DFT results

* rhombohedral AgNaCl2 (silver sodium chloride) [#166]: PET-MAD-S 1.6 (machine-learned potential) elastic constant C44 13.35 GPa, Poisson's ratio (Hill average) 0.356, longitudinal speed of sound in a polycrystal 3.664 km/s, transverse speed of sound in a polycrystal 1.730 km/s, elastic Debye temperature 207.2 K
* rhombohedral HgSeTeZn [#160]: MS2 computed band gap 0.00 eV
* α-V2O5 [Pmmn]: PBEsol mean electron effective mass 2.68 electron masses
* trigonal In2SSe2 [#156], at 3 GPa: MACE-MPA-0+D3(BJ) (machine-learned potential) volume 22.7 Å³ per atom
* Ruddlesden-Popper O4SnSr2 [#139]: PBEsol hole mass (harmonic mean over directions) 1.333 m_e
* CoNi2Cu2 [R-3m]: PBEsol net magnetic moment 0.52 μB per atom
* InGaAl2S6 [Cm]: MACE-MPA-0 (machine-learned potential) bulk modulus 27 GPa
* monoclinic TaVSe5 (tantalum vanadium selenide) [#6]: PBE volume 33.8 Å³ per atom
* Ga2BP3 [P3m1]: LDA mean electron effective mass 0.38 electron masses
* trigonal Co2OTe [#156], +3.6% strain along [11-20], no Poisson relaxation: PBEsol density of states within about 0.2 eV of the Fermi level 0.746 states/eV per atom, mean Fermi velocity 1.797 10⁵ m/s, spin polarisation near the Fermi level -31.28 %, largest spin moment on one atom 2.090 μB, energy relative to the unstrained cell 8.771 meV/atom, uniaxial stress, positive in tension 5.292 GPa
* tetragonal intermetallic FePt3 [#123], +1.5% isotropic strain within the (001) plane: SevenNet-l3i5 (machine-learned potential) volume 15.0 Å³ per atom [experiment: unstrained FePt3 (Pm-3m): volume 14.42 Å³/atom (diffraction)]
* TaNbCN [Cm]: LAK density of states within about 0.4 eV of the Fermi level 0.389 states/eV per atom